Q: What does OFR2 give for L21 MnRu<sub>2</sub>Si?
A: The lattice parameter a is 5.856 Å.
When it is measured, a = 5.887 Å (L21, 298 K).

Q: What does B3LYP give for montebrasite (LiAlPO<sub>5</sub>H)?
A: The lattice parameter a is 5.066 Å, the lattice parameter b is 5.222 Å, the length of lattice vector c is 7.112 Å, the unit cell angle ∠(b, c) is 106.59 °, the unit-cell angle β is 109.38 ° and the unit-cell parameter γ is 97.74 °.
Measurements on it find a = 5.18, b = 7.15, c = 5.04 Å (triclinic montebrasite, structure determination from earlier work, on the paper's own axes).

Task: estimate the vdW-DF3-opt2 result for D023 Al<sub>3</sub>Hf [I4/mmm].
Answer: lattice parameter a 3.981 Å and length of lattice vector c 17.119 Å
When Al3Hf (I4/mmm) is measured, a = 3.89 Å (TiAl3 type (DO22), high-temperature form).

Q: What does vdW-DF3-opt2 give for NH<sub>4</sub>Cl [P-43m]?
A: The lattice parameter a is 3.801 Å.

Q: What does BLYP give for Tl2Te [C2/c] (remark: it relaxed far from the starting structure)?
A: The lattice parameter a is 18.524 Å, the lattice parameter b is 9.680 Å, the length of lattice vector c is 32.720 Å and the unit-cell angle β is 97.17 °.

Q: What does HSE06+D3 give for 1T-TiTe<sub>2</sub> [P-3m1]?
A: The lattice parameter a is 3.688 Å and the length of lattice vector c is 6.238 Å.
Measurements on it find a = 3.763 Å (CdI2 type).

Task: estimate the r2SCAN0 result for CsCu2I3 [Cmcm].
Answer: lattice parameter a 10.403 Å, lattice parameter b 13.402 Å and length of lattice vector c 6.209 Å
Measurements on CsCu2I3 (Cmcm) find a = 10.548, b = 13.172, c = 6.097 Å (diffraction, on the paper's own axes).

Task: estimate the r2SCAN+D3 result for L21 GaMnRu<sub>2</sub>.
Answer: lattice parameter a 5.934 Å
Measurements on GaMnRu2 (Fm-3m) find a = 5.992 Å (L21, 298 K).

Q: What does SCAN give for ErVO4 [I41/amd]?
A: The lattice parameter a is 7.030 Å and the length of lattice vector c is 6.220 Å.
Experimentally, it has a = 7.098, c = 6.272 Å (diffraction).

Q: What does DFT (LDA) give for CuCs<sub>2</sub>Cl<sub>4</sub> [Pnma]?
A: The lattice parameter a is 9.414 Å, the lattice parameter b is 7.258 Å and the length of lattice vector c is 11.852 Å.
Experimentally, it has a = 9.76, b = 7.609, c = 12.397 Å (diffraction, on the paper's own axes).

Task: estimate the r2SCAN+rVV10 result for alpha-Sm [R-3m].
Answer: lattice parameter a 3.651 Å and length of lattice vector c 26.235 Å
Experiment gives Sm (R-3m) a = 3.611, c = 26.22 Å (rhombohedral).

Q: What does BEEF-vdW give for layered LiCoO2?
A: The lattice parameter a is 2.860 Å and the length of lattice vector c is 14.069 Å.
In experiments on it, a = 2.813, c = 14.063 Å (powder X-ray diffraction).

Q: What does HSE06+D3 give for Fe<sub>2</sub>Ca<sub>3</sub>Si<sub>3</sub>O<sub>12</sub> [Ia-3d]?
A: The lattice parameter a is 11.976 Å.
When Fe2Ca3Si3O12 (Ia-3d) is measured, a = 12.064 Å (293 K, diffraction).

Q: What does r2SCAN0 give for tetragonal WSi2 [I4/mmm]?
A: The lattice parameter a is 3.193 Å and the length of lattice vector c is 7.764 Å.
In the lab, WSi2 (I4/mmm) shows a = 3.212, c = 7.835 Å (MoSi2 type).

Task: estimate the DFT-r2SCAN result for Heusler SnNiCu<sub>2</sub>.
Answer: lattice parameter a 5.998 Å
As measured, it has a = 5.92 Å (Cu2AlMn type (L21)).

Task: estimate the DFT-r2SCAN result for C11b MoSi<sub>2</sub>.
Answer: lattice parameter a 3.204 Å and length of lattice vector c 7.822 Å
In experiments on MoSi2 (I4/mmm), a = 3.205 Å (tetragonal).

Task: estimate the B3LYP result for VPbO<sub>3</sub>Cl [Pnma].
Answer: lattice parameter a 10.961 Å, lattice parameter b 5.299 Å and length of lattice vector c 7.879 Å
Measurements on it find a = 10.058, b = 5.289, c = 7.187 Å (single crystal, 298 K, single-crystal X-ray diffraction, on the paper's own axes).

Task: estimate the vdW-DF2 result for Ga<sub>2</sub>Y [P6/mmm].
Answer: lattice parameter a 4.311 Å and length of lattice vector c 4.236 Å
When Ga2Y (P6/mmm) is measured, a = 4.217, c = 4.111 Å (AlB2 type).

Q: What does RPBE give for NiYC<sub>2</sub> [Amm2]?
A: The lattice parameter a is 3.647 Å, the lattice parameter b is 4.544 Å and the length of lattice vector c is 6.050 Å.
When it is measured, a = 3.573, b = 4.508, c = 6.035 Å (orthorhombic CeNiC2-type, Amm2 setting, powder XRD, on the paper's own axes).

Task: estimate the rev-vdW-DF2 result for ThOTe [P4/nmm].
Answer: lattice parameter a 4.134 Å and length of lattice vector c 7.584 Å
In experiments on it, a = 4.117, c = 7.529 Å (100 K, diffraction).

Task: estimate the vdW-DF2 result for WNa<sub>3</sub>O<sub>4</sub>Cl [P4/nmm].
Answer: lattice parameter a 7.585 Å and length of lattice vector c 5.394 Å
When it is measured, a = 7.518, c = 5.36 Å (293 K, diffraction).

Q: What does MS2 give for SmK<sub>3</sub>As<sub>2</sub>S<sub>8</sub> [C2/c]?
A: The lattice parameter a is 10.452 Å, the lattice parameter b is 19.103 Å, the length of lattice vector c is 8.935 Å and the unit-cell angle β is 117.31 °.

Q: What does AM05 give for W<sub>2</sub>BiErO<sub>9</sub> [Pnma]?
A: The lattice parameter a is 32.042 Å, the lattice parameter b is 5.637 Å and the length of lattice vector c is 3.910 Å.
Experiment gives W2BiErO9 (Pnma) a = 32.112, b = 5.64, c = 3.958 Å (293 K, diffraction, on the paper's own axes).

Task: estimate the r2SCAN+D3 result for ferruccite (NaBF<sub>4</sub>) [Cmcm].
Answer: lattice parameter a 6.726 Å, lattice parameter b 6.038 Å and length of lattice vector c 6.730 Å
Experiment gives it a = 6.837, b = 6.262, c = 6.792 Å (diffraction, on the paper's own axes).

Task: estimate the r2SCANh result for CdP4 [P21/c].
Answer: lattice parameter a 5.285 Å, lattice parameter b 5.170 Å, length of lattice vector c 7.644 Å and unit-cell angle β 99.31 °
Experimentally, it has a = 5.27, b = 5.19, c = 7.66 Å (X-ray diffraction, on the paper's own axes).

Q: What does AM05 give for AuRbCl<sub>4</sub> [C2/c]?
A: The lattice parameter a is 12.639 Å, the lattice parameter b is 6.082 Å, the length of lattice vector c is 10.365 Å and the unit-cell angle β is 101.80 °.
Experiment gives it b = 5.902 Å (crystal structure determination, on the paper's own axes).

Task: estimate the r2SCAN+D3 result for delafossite CuFeO2 [R-3m].
Answer: lattice parameter a 3.016 Å and length of lattice vector c 17.071 Å
In experiments on CuFeO2 (R-3m), a = 3.036, c = 17.162 Å (3-layer polytype, powder, XRD).

Q: What does rev-vdW-DF2 give for EuK<sub>2</sub>SiSe<sub>5</sub> [P2<sub>1</sub>/c]?
A: The lattice parameter a is 11.662 Å, the lattice parameter b is 9.794 Å, the length of lattice vector c is 8.800 Å and the unit-cell angle β is 90.56 °.

Q: What does r2SCANh give for BiNaCs<sub>2</sub>Cl<sub>6</sub> [Fm-3m]?
A: The lattice parameter a is 10.875 Å.
When it is measured, a = 10.843 Å (298 K, diffraction).

Task: estimate the rVV10 result for YbKSiS<sub>4</sub> [P2<sub>1</sub>].
Answer: lattice parameter a 6.463 Å, lattice parameter b 6.581 Å, length of lattice vector c 8.473 Å and unit-cell angle β 107.99 °
When YbKSiS4 (P21) is measured, a = 6.316, b = 6.557, c = 8.571 Å (single crystal, 298 K, single-crystal X-ray diffraction, on the paper's own axes).

Task: estimate the AM05 result for layered LiVO2 [R-3m].
Answer: lattice parameter a 2.761 Å and length of lattice vector c 14.942 Å
Experiment gives LiVO2 (R-3m) a = 2.83, c = 14.87 Å (O3).

Q: What does DFT-PBEsol give for KB6 [Pm-3m]?
A: The lattice parameter a is 4.199 Å.
Experiment gives it a = 4.232 Å.